Simulation summary

formula; space group; case; theory; remark; result; measured
uranium bismuth oxide (UBi2O6); P-3m1, no. 164; ε_biax = +2% in the (0001) plane; PBEsol+SOC; -; "m_h* (harmonic average over directions) 1.728 m_0; energy relative to the unstrained structure 7.979 meV per atom; mean in-plane normal stress in the tension-positive convention 4.545 GPa"; -
Ga2TeSe; P-6m2; P-6m2 order with 33% unlike pairs; HSE06+D3; -; theoretical E_g 1.04 eV; GaTe0.5Se0.5 (alloy, monoclinic, C2/m): band gap = 1.8 eV (nanostructure, photoluminescence)
Mn-Co-Ga compound MnCo4Ga3; Pmmm, no. 47; biaxially strained by +2.4% in the (100) plane, cell otherwise fixed; PBEsol; doubtful; energy relative to the unstrained structure 16.54 meV per atom; -
SrCaPt4Sb4; P4mm; +3% biaxial strain in the (001) plane; MACE-MPA-0 (machine-learned potential); -; cell volume per atom 24.1 A^3/atom; -
TiV2W; Immm; -2% biaxial strain in the (100) plane; HSE12s; -; "density of states within about 0.2 eV of the Fermi energy 1.073 states/eV per atom; average v_F 3.450 10⁵ m/s; energy relative to the unstrained structure 8.155 meV per atom; mean in-plane normal stress in the tension-positive convention -3.914 GPa"; -
ordered CaI1.5Br0.5; P-3m1, no. 164; -; PET-MAD-S 1.6 (machine-learned potential); -; cell volume per atom 35.6 A^3/atom; -
cadmium tin zinc telluride (CdSnZn2Te4); I-4, no. 82; biaxially strained by +1.5% in the (001) plane, cell otherwise fixed; CAM-B3LYP; -; theoretical E_g 3.09 eV; -
NiAl (nickel monoaluminide); R-3m, no. 166; -; SevenNet-0 (machine-learned potential); -; energy per atom referenced to the CsCl-type structure 226.9 meV per atom; -
C6H2B2Cl2O4; P-1; at 6 GPa; HSE06+D3; -; "lattice parameter a 4.032 Å; unit-cell parameter b 6.384 Å; unit cell dimension c 6.955 Å; mass density 2.311 g/cm^3; average distance from each atom to its closest neighbor 1.338 Å; min. C–1NN distance 1.071 Å"; C6H2B2Cl2O4 (P-1): a = 4.411, b = 6.761, c = 7.515 Å (100 K, diffraction, on the paper's own axes)
Li6UO6 (hexalithium uranate); R-3m, no. 166; ε_biax = +2% in the (0001) plane; PBEsol; -; "energy relative to the unstrained structure 5.041 meV per atom; mean in-plane normal stress in the tension-positive convention 3.462 GPa"; -
FePd3Ni4; Immm; -; PET-OMat-S (machine-learned potential); -; "Voigt–Reuss–Hill shear modulus 71.63 GPa; polycrystalline Young's modulus (Hill) 176.9 GPa; Poisson's ratio (Voigt–Reuss–Hill average) 0.235; polycrystalline longitudinal sound velocity 4.556 km/s; shear sound speed (polycrystalline) 2.682 km/s; Debye temperature from elastic constants 379.2 K"; -
AgGaTe2; I-42d; -; HSE06; -; theoretical E_g 1.19 eV; band gap = 1.32 eV (chalcopyrite, 298 K, direct)
SnBa3Te3S; Cm, no. 8; -; PBEsol; -; cell volume per atom 36.9 A^3/atom; -
Zn2PbSe2Te; P3m1, no. 156; -; HSE06; -; cell volume per atom 29.6 A^3/atom; -
Mo-Ga compound MoGa2; P6222, no. 180; -; PET-OMAD-S (machine-learned potential); -; "Voigt–Reuss–Hill shear modulus 54.25 GPa; polycrystalline Young's modulus (Hill) 139.6 GPa; c11 224.3 GPa; c12 87.29 GPa; c13 43.47 GPa; c33 192.8 GPa"; -
Rh-Cu-Al compound RhCu2Al4; Cmmm, no. 65; -; BEEF-vdW; -; bulk modulus K 124 GPa; -